Computed values

HSE06 predicts that Ba2ZrTiO6 (space group P4mm) has a theoretical lowest direct bandgap of 3.319 eV. PBEsol predicts that Pb4SSeTe2 (space group Pmm2) (remark: doubtful: the result may have an error that comes from the set-up or the analysis) has a me* of 0.14 m₀. PET-OMat-S (machine-learned potential) predicts that Be2Zn2S3Se (space group P3m1) has a lowest q = 0 optical phonon frequency ν_opt (minus sign if imaginary) of 50.43 cm⁻¹. MACE-MPA-0 (machine-learned potential) gives HfNbTi2O8 (space group Pmmm) (at 8 gigapascals) a volume per atom of 11.2 Å³ per atom. PBE+U predicts that Sr2ZrTiO6 (space group I4/m) (remark: doubtful: it includes the strain energy of another functional's geometry) has a ΔE relative to Pmm2 of -31.37 meV per atom. PBE gives MnP-type nickel germanide (+1.6% uniaxial deformation along [100]) a volume per atom of 13.8 Å³ per atom. Experimentally, unstrained NiGe (Pnma) has a volume of 13.40 Å³/atom (diffraction). PET-OMAD-S (machine-learned potential) gives ordered GeS0.5Se0.5 (space group R-3m) an arithmetic mean of the Voigt and Reuss shear moduli of 35.04 GPa, an isotropic Young's modulus in the Voigt–Reuss–Hill (VRH) scheme of 89.29 GPa, a stiffness matrix element C11 of 110.7 GPa, a stiffness matrix element C12 of 33.73 GPa, a stiffness matrix element C13 of 53.14 GPa and a stiffness matrix element C33 of 91.08 GPa. r²SCAN predicts that Rb3LiO2 (space group Pn-3m) has a me* of 0.43 m₀. PBE gives TaNbO5 (space group Pm) (+0.75% uniaxial deformation along [001]) a c-axis lattice parameter of 6.891 Å. rigid-ion Morse (force field) gives magnesium metasilicate (space group R32) an arithmetic mean of the Voigt and Reuss shear moduli of 75.23 GPa, an isotropic Young's modulus in the Voigt–Reuss–Hill (VRH) scheme of 202.1 GPa, a stiffness matrix element C11 of 340.0 GPa, a stiffness matrix element C12 of 177.6 GPa, a stiffness matrix element C13 of 110.5 GPa and a stiffness matrix element C33 of 457.0 GPa. As measured, MgSiO3 (bridgmanite, Pnma) has a shear modulus of 184.2 GPa. As measured, MgSiO3 (phase not stated) has a Young's modulus of 90 GPa (ceramic). r2SCAN0 gives Ta2O5 (space group Cmmm) (+0.75% biaxial strain in the (001) plane) a theoretical lowest direct bandgap of 5.226 eV. When unstrained Ta2O5 (Amm2) is measured, the band gap is 4.0 eV (powder, diffuse reflectance). LDA predicts that SrCaHf2O6 (space group P4/mmm) has a theoretical lowest direct bandgap of 3.701 eV. PBE+D3(BJ) predicts that zinc silicon nitride (space group P-6m2) (at 1.5 gigapascals) has a volume per atom of 11.4 Å³ per atom. PBEsol predicts that LiScAs2O7 (space group C2) has a directional harmonic mean hole mass ⟨1/mh*⟩⁻¹ of 3.711 m₀. PBEsol gives SnHf3O8 (space group P3m1) (biaxially strained by -1% in the (10-10) plane) a c-axis lattice parameter of 10.19 Å, a crystal density of 3.686 g/cm³, an average nearest-neighbor distance of 1.924 Å, a minimum first-shell distance around Hf of 1.917 Å, a longest Hf–X distance (X = first-shell neighbor) of 1.935 Å and an out-of-plane strain normal to (10-10) of 1.439 %. r²SCAN gives Sr2HfZrO6 (space group P4/mmm) a theoretical VBM–CBM gap of 4.04 eV. PBEsol predicts that ordered NiP0.5As0.5 (space group P-6m2) (ε_biax = +3% in the (0001) plane, all other strains zero) has a density of states within about 0.2 eV of the Fermi energy of 0.604 states/eV per atom, a strain energy per atom of 25.88 meV per atom and an average in-plane normal stress (+ tensile, − compressive) of 9.912 GPa. PBE gives Ge3SiO8 (space group C2/m) a theoretical lowest direct bandgap of 1.954 eV. PBEsol gives Ag2Co7Sn3 (space group P3m1) a crystal density of 9.833 g/cm³, an average nearest-neighbor distance of 2.504 Å, an a-axis length of 4.208 Å, a c-axis lattice parameter of 10.84 Å and an average distance from the Co site to its first coordination shell of 2.731 Å. SevenNet-l3i5 (machine-learned potential) predicts that a sheet of CoTiO2Br2 (+1% uniaxial strain in its plane, at right angles to a shortest lattice vector) has a strain energy per atom of 0.780 meV per atom and a uniaxial membrane stress (negative in compression) of 1.128 N/m. PBE predicts that LaScS3 (space group Pnma) (-2.25% biaxial strain in the (010) plane, other dimensions held) has a directional harmonic mean hole mass ⟨1/mh*⟩⁻¹ of 0.454 m₀. PBE+U gives K2TiO3 (space group Immm) (remark: doubtful) a directional harmonic mean hole mass ⟨1/mh*⟩⁻¹ of 1.250 m₀. r²SCAN gives W3Ni (space group Pm-3m) a ΔHf of 0.23 eV/atom. GW (G0W0@PBE) predicts that ordered Sc0.5In0.5N (space group P4/mmm) (+1.2% uniaxial deformation along [110]) has a theoretical lowest direct bandgap of 1.072 eV.